Calculated properties

[r²SCAN+rVV10] SiO2 (P3121): volume = 12.3 Å³/atom; vs experimental value: volume 12.55 Å³/atom (diffraction)
[r²SCAN+U] monoclinic Mg10Ni3O16 (C2/m): net magnetic moment = 0.00 μB/atom
[DFT-r2SCAN] triclinic Al2Ca2Cd15O32Si6 (P-1): bulk modulus = 114 GPa
[r²SCAN+rVV10] trigonal Ho3Li4ScTe8 (P-3m1): formation energy = -1.48 eV/atom
[DFT-r2SCAN] cubic CuGe (P2_13): volume = 14.8 Å³/atom
[DFT-r2SCAN] TiNb3Re2B4 (Amm2), (102) surface: surface energy = 3.43 J/m2
[DFT-r2SCAN] monoclinic CaLaNaO6W (P2_1): net magnetic moment = 0.00 μB/atom
[DFT-HSE06] triclinic KMo2O4 (P-1): calculated band gap = 1.28 eV